Computed values

With PBEsol, we obtain for the (110) surface of ErAs [Fm-3m] (4.0 Å film) (remark: not the ground state) a net magnetic moment μ of 1.47 μB per atom. Calculations on orthorhombic Cs₃V₂CrF₁₂ [Amm2, #38] with PBEsol yield a net magnetic moment μ of 0.39 μB per atom. With PBEsol, we obtain for a (111)-oriented film of NiCu₂ (≈13 Å thick, Cu → Pt substitution at the outermost Cu sites) a net magnetic moment μ of 0.19 μB per atom. Calculations on a (10-10)-oriented hexagonal CoPd surface [P6₃/mmc, #194] (film 6.9 angstroms in thickness) with PBEsol yield a net magnetic moment μ of 1.12 μB per atom. Calculations on rhombohedral BiSbRuFeO₆ [R3, #146] with PBEsol yield a net magnetic moment μ of 0.37 μB per atom. Calculations on a (111)-oriented cubic TiAg₃ surface [Pm-3m, #221] (film 4.7 angstroms in thickness) with LDA yield a net magnetic moment μ of 0.33 μB per atom. Calculations on a (001) film of FeB (about 7 Å thick) with PW91 yield a net magnetic moment μ of 0.72 μB per atom. With PBE, we obtain for rhombohedral iron dichloride (FeCl₂) [R-3m, #166] a net magnetic moment μ of 1.33 μB per atom. Experimentally, FeCl2 (R-3m) has a saturation moment per atom of 1.467 μB (single crystal, in a saturating field, 4.2 K, saturation magnetisation above the metamagnetic transition). Calculations on the (001) surface of Nb4CrN5 [I4/mmm] (11.0 Å film) with r²SCAN (remark: not the ground state) yield a net magnetic moment μ of 0.32 μB per atom. With RPBE, we obtain for face-centered cubic cobalt metal a net magnetic moment μ of 1.68 μB per atom. When Co (Fm-3m) is measured, the saturation moment per atom is 1.7 μB (close-packed cubic). With PBEsol, we obtain for a (100)-oriented tetragonal CsFe₂SiAs surface [I4mm, #107] (film 7.3 angstroms in thickness) a net magnetic moment μ of 0.69 μB per atom. With LDA, we obtain for rhombohedral TiFeI₆ [R3, #146] (remark: doubtful) a net magnetic moment μ of 0.50 μB per atom. With PBEsol, we obtain for L10 FeNi a net magnetic moment μ of 1.61 μB per atom. Measurements on Fe0.5Ni0.5 (alloy, Fm-3m) find a saturation moment per atom of 1.69 μB (experimental value quoted from Swartzendruber et al.). With LDA, we obtain for a (11-20) slab of rhombohedral cobalt monoaluminide (CoAl) [R-3m, #166] (film 4.1 angstroms in thickness) a net magnetic moment μ of 0.42 μB per atom. Calculations on the (010) surface of FeSb2 [Pnnm] (6.5 Å film) with PBE yield a net magnetic moment μ of 0.48 μB per atom. With PBEsol, we obtain for the (11-20) surface of Cs2TiPCl [P-6m2] (8.5 Å film) a net magnetic moment μ of 0.20 μB per atom. Calculations on orthorhombic PtPdCo₂ [Pmmm, #47] with r2SCAN+rVV10 yield a net magnetic moment μ of 1.22 μB per atom. Calculations on trigonal CoRhAl [P3m1, #156] with revPBE yield a net magnetic moment μ of 0.36 μB per atom. Calculations on a (110)-oriented tetragonal Mn₂ZnAl surface [P4/mmm, #123] (film 5.7 angstroms in thickness) with PBEsol yield a net magnetic moment μ of 1.40 μB per atom. With HSE06, we obtain for a (100)-oriented film of ZrTiSi₂ (roughly 8 angstroms thick, using the ordered phase's crystallographic axes, outermost titanium atoms replaced by vanadium) a net magnetic moment μ of 0.31 μB per atom. With PBEsol, we obtain for the (110) surface of CrTi3ZrN5 [I4mm] (4.3 Å film) a net magnetic moment μ of 0.17 μB per atom. With PBEsol, we obtain for a (11-20)-oriented trigonal CaMn₂P₂ surface [P-3m1, #164] (film 5.6 angstroms in thickness) a net magnetic moment μ of 0.87 μB per atom. Calculations on an isolated sheet of monoclinic manganese thiophosphate (MnPS₃) [C2/m, #12] (number of layers: 2) with r2SCAN+rVV10 (remark: not the ground state) yield a net magnetic moment μ of 1.00 μB per atom. Calculations on a (100)-oriented orthorhombic TiVO₄ surface [Cmmm, #65] (film 9.7 angstroms in thickness) with PBE yield a net magnetic moment μ of 0.16 μB per atom. With PBE+D3(BJ), we obtain for monoclinic TiVSnS₆ [Cm, #8] a net magnetic moment μ of 0.08 μB per atom. With LDA, we obtain for a (111)-oriented L12 Fe₃Ge surface (film 8.4 angstroms in thickness) a net magnetic moment μ of 1.75 μB per atom. Calculations on rhombohedral MnGeCl₆ [R3, #146] with PBEsol yield a net magnetic moment μ of 0.62 μB per atom. Calculations on an isolated sheet of rhombohedral NiIBr [R3m, #160] (number of layers: 2) with LDA yield a net magnetic moment μ of 0.00 μB per atom. With WC, we obtain for the (0001) surface of Co3Ga [P63/mmc] (4.0 Å film) a net magnetic moment μ of 1.15 μB per atom. With PW91, we obtain for a (0001) film of FeCo2 (about 12 Å thick ({111} on the underlying cubic axes), with Pt for the outermost Co) (remark: doubtful) a net magnetic moment μ of 1.54 μB per atom. With LDA, we obtain for an isolated sheet of GeCrTe₃ a net magnetic moment μ of 0.60 μB per atom. Calculations on monoclinic KMnS₂ [C2/c, #15] with revPBE yield a net magnetic moment μ of 0.50 μB per atom.